Simulation summary

Within GGA-PBE, HgCdSSe (space group P3m1) (remark: without LO-TO splitting) is found to have a top optical phonon of 232 cm⁻¹.

layered lithium cobalt oxide ((11-20)-plane biaxial strain: -0.5%) was studied in BLYP (remark: without LO-TO splitting), where its top optical phonon equals 560 cm⁻¹. Experiment gives unstrained LiCoO2 (R-3m) a highest zone-centre phonon of 594 cm⁻¹ (powder, Raman mapping).

Within MACE-MPA-0 (machine-learned potential), Hf2Si2SeS (space group P4mm) (uniaxial strain ε = +1% along [001]) (remark: without LO-TO splitting) is found to have a top optical phonon of 290 cm⁻¹.

Within GGA-PBEsol, wurtzite MgO (space group P63mc) (+3% biaxial strain in the (11-20) plane) (remark: without LO-TO splitting) is found to have a top optical phonon of 514 cm⁻¹. Experiment gives unstrained MgO (rocksalt, Fm-3m) a highest zone-centre phonon of 396 cm⁻¹ (single crystal, 300 K, infrared spectroscopic ellipsometry).

ordered Cd0.5Zn0.5O (space group P3m1) ((0001)-plane biaxial strain: -1%) was studied in PET-OMat-S (machine-learned potential) (remark: without LO-TO splitting), where its top optical phonon equals 519 cm⁻¹.

Within CHGNet 0.3.0 (machine-learned potential), scandium arsenate (space group I-4) (remark: without LO-TO splitting) is found to have a top optical phonon of 912 cm⁻¹.

wurtzite GaN (space group P63mc) (+3% biaxial strain in the (0001) plane) was studied in GGA-PBEsol (remark: without LO-TO splitting), where its top optical phonon equals 655 cm⁻¹. In the lab, unstrained GaN (P63mc) shows a highest zone-centre phonon of 692 cm⁻¹ (300 K, inelastic x-ray scattering).

Within DFT-LDA, NbTi (space group Cmmm) (remark: without LO-TO splitting) is found to have a top optical phonon of 171 cm⁻¹.

CdI2-type tin diselenide ((0001)-plane biaxial strain: +2%) was studied in PET-OMat-S+D3(BJ) (machine-learned potential) (remark: without LO-TO splitting), where its top optical phonon equals 229 cm⁻¹.

Within GFN1-xTB (tight binding), Sn2Ge5C (space group R3m) (remark: without LO-TO splitting) is found to have a top optical phonon of 592 cm⁻¹.

Within PET-OMAD-S (machine-learned potential), wurtzite zinc sulfide (space group P6_3mc) (uniaxial strain ε = +0.8% along [11-20]) (remark: without LO-TO splitting) is found to have a top optical phonon of 336 cm⁻¹. In the lab, unstrained ZnS (F-43m) shows a highest zone-centre phonon of 277 cm⁻¹ (Raman scattering at room temperature).

Within r²SCAN+D3(BJ)-ATM, wurtzite zinc oxide (uniaxial strain ε = +0.8% along [1-100]) (remark: without LO-TO splitting) is found to have a top optical phonon of 548 cm⁻¹. In the lab, ZnO (P63mc) shows a highest zone-centre phonon of 552 cm⁻¹ (the silent B1 mode, at 10 K, by inelastic neutron scattering, on a single crystal).

GaFe2P (space group P2_1) was studied in MACE-MPA-0 (machine-learned potential) (remark: without LO-TO splitting), where its top optical phonon equals 328 cm⁻¹.

W3MoO12 (space group P4) (+1.5% biaxial strain in the (001) plane) was studied in MACE-MPA-0 (machine-learned potential) (remark: without LO-TO splitting), where its top optical phonon equals 1010 cm⁻¹.

Within MACE-MPA-0 (machine-learned potential), Al4AsP3 (space group P-43m) (-0.75% biaxial strain in the (111) plane) (remark: without LO-TO splitting) is found to have a top optical phonon of 410 cm⁻¹.

CsCl-type CsBr (space group Pm-3m) was studied in DFT-LDA (remark: without LO-TO splitting), where its top optical phonon equals 81 cm⁻¹. Measurements on it find a highest zone-centre phonon of 76.39 cm⁻¹ (measured phonon dispersion).

Zr2HfSiO8 (space group P-4m2) was studied in SevenNet-0 (machine-learned potential) (remark: without LO-TO splitting), where its top optical phonon equals 710 cm⁻¹.

rock-salt VO (space group Fm-3m) was studied in PET-OMAD-S (machine-learned potential) (remark: without LO-TO splitting), where its top optical phonon equals 250 cm⁻¹.

Within Tersoff (force field), ordered Ge0.375Si0.625 (space group Amm2) (+2% (100) biaxial strain, out-of-plane dimension fixed) (remark: without LO-TO splitting) is found to have a top optical phonon of 483 cm⁻¹.

Within GFN1-xTB (tight binding), CGeSi14 (space group P-4m2) (remark: without LO-TO splitting) is found to have a top optical phonon of 477 cm⁻¹.

Within GFN1-xTB (tight binding), GeSi2 (space group P-3m1) (+2.4% uniaxial strain along [1-100]) (remark: without LO-TO splitting) is found to have a top optical phonon of 426 cm⁻¹.

Within PET-OMat-S (machine-learned potential), MnMgTe2 (space group P3m1) (remark: without LO-TO splitting) is found to have a top optical phonon of 262 cm⁻¹.

Within GGA-PBEsol, InGaS2 (space group P4/mmm) (remark: without LO-TO splitting) is found to have a top optical phonon of 249 cm⁻¹.

Within GGA-PBE, zinc selenide (space group P6_3mc) (remark: without LO-TO splitting) is found to have a top optical phonon of 234 cm⁻¹. Measurements on ZnSe (zinc blende, F-43m) find a highest zone-centre phonon of 205 cm⁻¹ (powder, 300 K, Raman scattering).

Within MACE-MPA-0 (machine-learned potential), Co5RuTaTi (space group Pmm2) (remark: without LO-TO splitting) is found to have a top optical phonon of 252 cm⁻¹.

Within GGA-PBEsol, ordered ZnS0.5Te0.5 (space group R3m) ((0001)-plane biaxial strain: -1.6%) (remark: without LO-TO splitting) is found to have a top optical phonon of 302 cm⁻¹.

Within GGA-PBEsol, a 2D sheet of vanadium dioxide (remark: without LO-TO splitting) is found to have a top optical phonon of 734 cm⁻¹.

lanthanum orthoantimonate (space group Cmc2_1) was studied in SevenNet-0 (machine-learned potential) (remark: without LO-TO splitting), where its top optical phonon equals 732 cm⁻¹.

Within GGA-PBEsol, PbMgS2 (space group Pmmn) (uniaxial strain ε = -2% along [100]) (remark: without LO-TO splitting) is found to have a top optical phonon of 279 cm⁻¹.

half-Heusler PtTiGe (space group F-43m) (uniaxial strain ε = +2.4% along [001]) was studied in GGA-PBE (remark: without LO-TO splitting), where its top optical phonon equals 236 cm⁻¹.

GaAl3N4 (space group P3m1) was studied in GGA-PBEsol (remark: without LO-TO splitting), where its top optical phonon equals 806 cm⁻¹.

Within PET-OMAD-S (machine-learned potential), MgLa6Al (space group P4/mmm) (remark: without LO-TO splitting) is found to have a top optical phonon of 177 cm⁻¹.